Simulation summary

[DFT (PBE)] ZrRuC in P6̄2m, No. 189: volume per atom = 12.7 Å^3/atom
[DFT (PBEsol)] Si₂GeO₆ in C2, No. 5, -2% biaxial strain in the (001) plane: volume per atom = 12.6 Å^3/atom
[DFT (PBEsol)] PtCoGeSi in Pm, +1.5% biaxial strain in the (100) plane: volume per atom = 14.0 Å^3/atom
[PET-OMat-S (machine-learned potential)] HfMoWTiO8 in Pmmm, +2% biaxial strain in the (100) plane (remark: doubtful: it relaxed to a cell whose proportions differ from the given one's by over 8%): volume per atom = 12.3 Å^3/atom
[SevenNet-0+D3(BJ) (machine-learned potential)] LiAuTa₂O₆ in R3, No. 146: volume per atom = 11.7 Å^3/atom
[DFT-LDA] LaCu2 in P6/mmm: volume per atom = 19.5 Å^3/atom [experiment: volume 20.76 Å³/atom (diffraction)]
[PBE+D3(BJ)] tetragonal PbO: volume per atom = 20.2 Å^3/atom [experiment: volume 19.64 Å³/atom (diffraction)]
[AM05] rock-salt TaC: volume per atom = 10.9 Å^3/atom [experiment: volume 11.04 Å³/atom (diffraction)]
[DFT (PBEsol)] α-Ga₂O₃, +2% biaxial strain in the (0001) plane: volume per atom = 10.0 Å^3/atom [experiment: unstrained Ga2O3 (C2/m): volume 10.44 Å³/atom (273 K, diffraction)]
[DFT (PBEsol)] Hf₃MoNb₂N₆ in P3̄m1, No. 164: volume per atom = 10.8 Å^3/atom
[DFT (PBEsol)] RbNaS in P4/nmm, No. 129: volume per atom = 27.2 Å^3/atom [experiment: volume 27.78 Å³/atom (diffraction)]
[PET-OMat-S (machine-learned potential)] Ti2CN in R-3m, +0.75% biaxial strain in the (0001) plane: volume per atom = 10.0 Å^3/atom
[DFT (PBEsol)] Ni₃Ag₃Sn₂ in Pm, No. 6: volume per atom = 15.3 Å^3/atom
[SevenNet-0 (machine-learned potential)] Fe₂CoPt in P6̄m2, No. 187: volume per atom = 13.5 Å^3/atom
[DFT (PBE)] TiMoN₂ in P3̄m1, No. 164: volume per atom = 9.9 Å^3/atom
[WC] LiScRu₂O₆ in I4̄2m, No. 121: volume per atom = 10.8 Å^3/atom
[DFT (PBEsol)] NaIn₅S₈ in F4̄3m, No. 216: volume per atom = 23.3 Å^3/atom
[PBE+D3(BJ)] In₃GaSe₄ in Pm, No. 6: volume per atom = 28.0 Å^3/atom
[r2SCAN meta-GGA] In₂GaAlO₆ in P6̄m2, No. 187, +2% biaxial strain in the (0001) plane: volume per atom = 11.4 Å^3/atom
[PET-OMAD-S (machine-learned potential)] α-Ge₃N₄: volume per atom = 12.4 Å^3/atom
[GFN1-xTB (tight binding)] Al₄P₃Bi in Amm2, No. 38: volume per atom = 24.9 Å^3/atom
[DFT (PBEsol)] Fe2CoAl in P4/mmm: volume per atom = 11.3 Å^3/atom
[revPBE] Tl in P6₃/mmc, No. 194: volume per atom = 33.8 Å^3/atom [experiment: volume 28.04 Å³/atom (5 K, diffraction)]
[Tersoff (force field)] orthorhombic tridymite (SiO2) in C2221, +2% uniaxial strain along [010]: volume per atom = 15.7 Å^3/atom [experiment: unstrained SiO2 (C2221): volume 15.08 Å³/atom (diffraction)]
[MEAM (force field)] Fe₃Co₂ in Fmmm, No. 69, +2% biaxial strain in the (100) plane: volume per atom = 11.6 Å^3/atom
[DFT (PBEsol)] ScGa₂AlSe₆ in R3, No. 146: volume per atom = 21.7 Å^3/atom
[r2SCAN meta-GGA] PbSiGe₂ in Cm, No. 8, P1 order with 50% unlike pairs: volume per atom = 26.2 Å^3/atom
[r2SCAN meta-GGA] PbSiO₄ in I4̄m2, No. 119: volume per atom = 12.1 Å^3/atom
[DFT (PBEsol)] Mn₄NiZn₅ in Cmmm, No. 65, +3% biaxial strain in the (001) plane: volume per atom = 12.6 Å^3/atom
[PBEsol+D3(BJ)] carobbiite (KF): volume per atom = 17.8 Å^3/atom [experiment: volume 19.11 Å³/atom (diffraction)]
[DFT-LDA] AgCuS in Cmcm, No. 63, at 5 GPa: volume per atom = 15.5 Å^3/atom [experiment: AgCuS (Cmcm) at ambient pressure: volume 18.00 Å³/atom (diffraction)]
[DFT (PBEsol)] Mg2Cd3Te5 in R3m, +2% uniaxial strain along [0001]: volume per atom = 34.2 Å^3/atom